[DFT (LDA)] monoclinic ordered VI₀.₇₅Br₁.₂₅ (No. 8) (remark: not the ground state): magnetic moment per atom = 1.00 Bohr magnetons per atom
[vdW-DF-cx] cubic NiPtGe (No. 216), at the lattice parameters of PdPtGe: magnetic moment per atom = 0.00 Bohr magnetons per atom
[PBEsol+SOC] Ba2V2Se2OF2 (I4/mmm), -1.5% uniaxial strain along [100] (remark: not the ground state): magnetic moment per atom = 0.45 Bohr magnetons per atom
[DFT-r2SCAN] FePd2Cu (P4/mmm), +0.75% uniaxial strain along [001]: magnetic moment per atom = 0.94 Bohr magnetons per atom
[DFT-HSE06] monoclinic Mg₃Pt₆Co₂Ni (No. 12) (remark: doubtful: the cell isn't fully relaxed): magnetic moment per atom = 0.55 Bohr magnetons per atom
[DFT-r2SCAN] TiAl3-type VPt₃, under biaxial strain of +3% in the (100) plane, other dimensions fixed: magnetic moment per atom = 0.28 Bohr magnetons per atom; vs lab value: unstrained VPt3 (I4/mmm): saturation moment per atom = 0.025 μB (4.2 K, high-field magnetization to 150 kOe)
[r2SCAN+rVV10] trigonal MnRu₃Ga₂ (No. 164), at the lattice parameters of MnNi₃Ga₂: magnetic moment per atom = 0.40 Bohr magnetons per atom
[MS2] IrPdO4 (Cmmm): magnetic moment per atom = 0.20 Bohr magnetons per atom
[TASK] hexagonal FeCo₅ (No. 189): magnetic moment per atom = 1.92 Bohr magnetons per atom
[DFT-HSE06] monoclinic Cu₂NiSiO₄ (No. 10), -1.6% strain applied along the [001] axis: magnetic moment per atom = 0.25 Bohr magnetons per atom
[MS2] tetragonal Ni₅Cd (No. 123): magnetic moment per atom = 0.54 Bohr magnetons per atom
[DFT-HSE06] tetragonal NiPt₂Co (No. 123): magnetic moment per atom = 1.08 Bohr magnetons per atom